Simulation summary

As measured, unstrained MnPd (CuAuI type, P4/mmm) has an ordered moment of 4.4 μB (for Mn, 298 K, neutron diffraction). At the LAK level, CuAu-I-type MnPd (ε<sub>biax</sub> = +0.5% in the (001) plane) shows a N(E) within ~0.4 eV of E<sub>F</sub> of 0.303 states/eV per atom and a highest spin moment of any atom of 4.143 μ_B. At the r2SCAN level, LaVO<sub>4</sub> (I4<sub>1</sub>/a) (initial symmetry C2/c) shows a calculated direct band gap of 3.549 eV. At the rVV10 level, WTiS<sub>2</sub>Se<sub>2</sub> (R3m) shows a mean atomic volume of 20.5 Å3/atom. In the lab, unstrained SrO (NaCl structure, Fm-3m) shows a smallest direct gap of 5.79 eV (2 K, at X). According to DD-r²SCANH, NaCl-type SrO (ε<sub>biax</sub> = -0.8% in the (001) plane) has a calculated direct band gap of 6.161 eV. At the HISS level, Cu<sub>3</sub>Te<sub>2</sub> (R32) (lattice fixed to that of Pd<sub>3</sub>Te<sub>2</sub>) shows a N(E) within ~0.2 eV of E<sub>F</sub> of 0.591 states/eV per atom. According to HSE06, MgZrAuZn (F-43m) has an enthalpy of formation of -0.44 eV per atom. According to r2SCAN, Hg<sub>7</sub>S<sub>2</sub>Se<sub>2</sub>Te<sub>3</sub> (C2/m) has a lowest zone-centre optic mode frequency (negative when imaginary) of -88.64 1/cm. At the PET-OMat-S+D3(BJ) (machine-learned potential) level, CuAlCOCl4 (P-1) (-1% uniaxial strain along [100]) shows a lowest zone-centre optic mode frequency (negative when imaginary) of 41.01 1/cm. According to EAM (force field), CoWMo<sub>6</sub> (C2/m) (remark: not the ground state) has an incompressibility of 239 GPa. Experimentally, unstrained ScVO4 (I41/a) has a highest zone-centre phonon of 826.1 cm⁻¹ (powder, Raman). At the r2SCAN level, ScVO<sub>4</sub> (P2/c) (-1.6% [010] uniaxial strain) (remark: without LO-TO splitting) shows a maximum zone-center phonon frequency (no LO-TO splitting) of 867 1/cm. According to LDA, half-Heusler ZrNiGe (F-43m) (+3% biaxial strain parallel to (001), zero out-of-plane strain) has a calculated energy gap of 0.56 eV. Experiment gives NbP (I41md) a highest zone-centre phonon of 391 cm⁻¹ (single crystal, Raman at room temperature). According to PBEsol, NbP (Cmcm) (remark: without LO-TO splitting) has a maximum zone-center phonon frequency (no LO-TO splitting) of 419 1/cm. According to LDA, NaTlSSe (I2<sub>1</sub>2<sub>1</sub>2<sub>1</sub>) has a mean atomic volume of 28.4 Å3/atom. According to rev-vdW-DF2, Hf<sub>2</sub>Al (P6<sub>3</sub>/mmc) (remark: without LO-TO splitting) has a maximum zone-center phonon frequency (no LO-TO splitting) of 298 1/cm. According to HSE06, Ni<sub>6</sub>BiSb (Cmmm) (remark: doubtful: it relaxed to a cell whose proportions differ from the given one's by over 8%) has a calculated energy gap of 0.00 eV. According to HSE06, Sn3As4 (I-43d) has an enthalpy of formation of 0.09 eV per atom.